Simulation summary

We ran PET-OMat-S (machine-learned potential) on BrC$_2$Y$_3$ (P$\bar{3}$m1) (+0.75% (0001) biaxial strain) (remark: without LO-TO splitting) and found that its top optical phonon is 509 cm-1.
When GaAlN2 (Pm) is calculated with DFT (LDA), the energy relative to the Pmn21 structure is 0.36 meV/atom.
We ran PET-OMAD-S (machine-learned potential) on Cl$_4$InLi (R$\bar{3}$m) (at 2 GPa) (remark: without LO-TO splitting) and found that its top optical phonon is 347 cm-1.
We ran PBEsol+U on O$_5$TaV (Pmn2$_1$) (using the TaNbO$_5$ cell parameters) and found that its mean electron mass is 3.30 m_e.
When ordered GaP$_{0.5}$As$_{0.5}$ (P3m1) is calculated with GW (G0W0 from LDA), the calculated smallest direct gap is 1.271 eV. Measurements on GaP0.5As0.5 (alloy, F-43m) find a smallest direct gap of 2.04 eV (polycrystal, 1e+17 carriers per cm³, 300 K, electroreflectance).
We ran rSCAN on AsGa$_2$In$_2$P$_3$ (R3m) (uniaxially strained by +1.5% along [0001]) and found that its mean electron mass is 0.07 m_e.
We ran DFT-PBEsol on Mg$_{14}$NaV (P$\bar{6}$m2) (+0.8% (0001) biaxial strain) and found that its volume is 23 Å³/atom.
We ran TPSS on aluminum antimonide (Pa$\bar{3}$) and found that its volume is 27 Å³/atom. In the lab, AlSb (F-43m) shows a volume of 28.86 Å³/atom (diffraction).
We ran PBEsol+D3(BJ)-ATM on indium arsenide (+1.5% (110) biaxial strain) and found that its energy relative to the unstrained cell is 4.153 meV/atom and its mean in-plane stress, positive in tension is 1.627 GPa.
We ran B3LYP on Ni2SiO4 (Fd-3m) (spins ferromagnetic) and found that its largest spin moment on one atom is 1.685 μB. When Ni2SiO4 (Pnma) is measured, the ordered moment is 2.03 μB (for Ni, 2 K, neutron powder diffraction).
When O$_{10}$Ta$_3$V (Pm) (+3% (001) biaxial strain) is calculated with DFT-PBE, the calculated band gap is 1.4 eV.
When LiMnAs (P4/nmm) is calculated with rSCAN, the largest spin moment on one atom is 4.073 μB. In experiments on LiMnAs (P4/nmm), the ordered moment is 3.72 μB (for Mn, at 1.6 K, by neutron diffraction, on a powder).
When BiGeNi$_2$ (Amm2) is calculated with DFT-PBE, the lattice constant a is 3.167 Å, the lattice constant b is 3.547 Å and the lattice constant c is 12.28 Å.
When strontium stannate (P4/mbm) (-1.5% (001) biaxial strain) is calculated with DFT-PBE, the lattice constant a is 5.658 Å, the lattice constant c is 4.227 Å, the density is 6.242 g/cm³, the mean distance to the nearest neighbour is 2.178 Å, the shortest distance from Sr to its first shell of neighbours is 2.609 Å and the longest distance from Sr to its first shell of neighbours is 2.829 Å. Experimentally, unstrained SrSnO3 (perovskite, Pnma) has a density of 6.434 g/cm³ (from unit-cell volume).
We ran DFT-PBEsol on a freestanding sheet of Bi$_2$Sb$_2$SeTe$_5$ (uniaxially strained by +3% along a shortest lattice vector) and found that its ionization energy is 5.2 eV.
We ran DFT-PBE on AuCuSn$_2$ (R3) (+1% (0001) biaxial strain) and found that its density of states within about 0.4 eV of the Fermi level is 0.381 states/eV per atom, its energy relative to the unstrained cell is 1.590 meV/atom and its mean in-plane stress, positive in tension is 1.343 GPa.
When beta-Ge3N4 (P63/m) (+1% biaxial strain in the (0001) plane) is calculated with PW91, the calculated smallest direct gap is 1.439 eV.
We ran MACE-MPA-0 (machine-learned potential) on CoIrRuSi$_6$ (I4mm) and found that its energy of formation is -0.4 eV/atom.
When Ga$_3$SbSeTe$_5$ (Cm) is calculated with PET-OMat-S (machine-learned potential), the energy of formation is -0.2 eV/atom.
When ordered Ge$_{0.3125}$Si$_{0.6875}$ (Pm) (+0.5% (001) biaxial strain) is calculated with PBE0@PBE, the calculated smallest direct gap is 1.774 eV.
When Na2MnRhF7 (Imma) is calculated with PBE+U, the net moment is 0.0 μB/atom.
When sulfur (Pnnm) is calculated with r2SCAN+D3(BJ), the density is 2.081 g/cm³, the mean distance to the nearest neighbour is 2.049 Å, the lattice constant b is 9.103 Å, the lattice constant c is 14.56 Å and the shortest distance from S to another atom is 2.048 Å. As measured, it has a density of 2.036 g/cm³ (S12 (orthorhombic)) and a = 4.725, b = 9.104, c = 14.532 Å (diffraction, on the paper's own axes).
When Al$_3$GaIn$_2$P$_6$ (Cm) (uniaxially strained by +2% along [010]) is calculated with PW91, the calculated band gap is 1.4 eV.
We ran DFT-PBEsol on Al$_3$Zn$_5$ (F222) (remark: doubtful) and found that its density of states within about 0.2 eV of the Fermi level is 0.327 states/eV per atom.